Calculated properties

crystal & space group & system & theory & remark & result & observed \\
\hline
Mg$_{2}$Cd$_{2}$S$_{3}$Te & R3m & - & vdW-DF3-opt2 & - & ΔE$_{f}$ -0.93 eV/atom & - \\
Ti$_{2}$MoAu & Fm-3m & - & DFT (LDA) & - & ΔE$_{f}$ -0.33 eV/atom & - \\
Ca$_{3}$SiO & Imma & - & r2SCAN+D3(BJ) & - & V/N 20.4 Å^3/atom & Ca3SiO (Pnma): volume = 20.98 Å³/atom (diffraction) \\
La6As2SbBiP2 & C2/m & - & DFT-PBEsol & - & calculated band gap 0.00 eV & - \\
RaAlInTe$_{4}$ & I222 & - & HSEsol & - & calculated smallest direct gap 2.176 eV & - \\
MnPtCu$_{2}$ & I4/mmm & - & DFT (r2SCAN) & - & density of electronic states g(E) within roughly 0.2 eV on either side of the Fermi level 0.340 states/eV per atom; mean magnitude of the group velocity on the Fermi surface 7.095 10⁵ m/s; spin polarisation near the Fermi level -21.43 %; max. atomic spin moment m$_{s}$ 4.078 Bohr magnetons & - \\
CaSnTe$_{2}$ & P4/mmm & - & SevenNet-l3i5 (machine-learned potential) & - & V/N 33.0 Å^3/atom & - \\
NiPd3Co4 & C222 & - & DFT (r2SCAN) & - & frequency of the lowest Γ-point optical mode (negative values denote imaginary frequencies) 71.66 cm-1 & - \\
Ba$_{8}$PdPtP$_{2}$ & C2/m & - & r2SCAN+SOC & - & calculated band gap 0.00 eV & - \\
ScPdCu & Cmcm & - & DFT (LDA) & - & calculated band gap 0.00 eV & - \\
Sc$_{3}$FeRh$_{2}$ & P4/mmm & - & WC & - & net magnetic moment μ 0.02 Bohr magnetons per atom & - \\
MoPt$_{5}$ & Cmmm & - & SevenNet-0 (machine-learned potential) & - & V/N 15.7 Å^3/atom & - \\
Mg$_{3}$W$_{2}$N$_{6}$ & I4/mmm & - & SevenNet-l3i5 (machine-learned potential) & - & ΔE$_{f}$ -0.51 eV/atom & - \\
Cd$_{2}$GaPN$_{4}$ & Pmn2$_{1}$ & - & hybrid DFT (HSE06) & - & V/N 12.3 Å^3/atom & - \\
Ba$_{4}$PBiO & I4mm & +0.75% shear, axes [100] and [001] & DFT (r2SCAN) & - & frequency of the lowest Γ-point optical mode (negative values denote imaginary frequencies) 31.64 cm-1 & - \\
Cu$_{7}$Al & Fm-3m & - & DFT-PBEsol & without LO-TO splitting & ω$_{max}$(Γ) 319 cm-1 & - \\
TlTeS & P1 & +1.5% (001) biaxial strain & DFT-PBEsol & doubtful & average electronic part of the relative permittivity 17.53; long-wavelength index of refraction (isotropic average) 4.187 & - \\
ZrOsIrAl & F-43m & - & DFT-PBEsol & - & V/N 15.4 Å^3/atom & - \\
Ti$_{6}$CO$_{2}$ & P-31m & - & DFT-PBEsol & - & C$_{33}$ 343.3 GPa; C$_{44}$ 67.62 GPa; VRH Poisson's ratio 0.314; longitudinal wave speed c$_{L}$ in a polycrystal 7.870 km/s; polycrystalline transverse sound velocity 4.102 km/s; Debye temperature from elastic constants 595.3 K & - \\
Sn$_{2}$GeSi$_{5}$ & P3m1 & - & HISS+SOC & - & V/N 23.5 Å^3/atom & - \\
wurtzite boron phosphide & P6$_{3}$mc & [0001] axis strained uniaxially by +1.6% & DFT (r2SCAN) & - & length of lattice vector a 3.186 Å; cell parameter along the c axis 5.375 Å; mass density 2.937 g/cm³; mean NN distance 1.961 Å; smallest first-neighbour distance of boron 1.961 Å; d$_{max}$ from B to its first coordination shell 2.006 Å & unstrained BP (zincblende, F-43m): density = 2.91 g/cm³ \\
CdMgS$_{2}$ & Pmn2$_{1}$ & [001] axis strained uniaxially by -2.4% & optB88-vdW & - & calculated smallest direct gap 1.938 eV & - \\
silver arsenide & Pmmn & - & DFT-PBEsol & - & frequency of the lowest Γ-point optical mode (negative values denote imaginary frequencies) 46.12 cm-1 & - \\
Cd$_{8}$S$_{6}$SeTe & R3m & +2% axial strain along [0001] at fixed cross-section & Stillinger-Weber (force field) & - & ΔE vs. the undeformed cell 3.590 meV/atom; uniaxial stress (+ tensile, − compressive) 2.167 GPa & - \\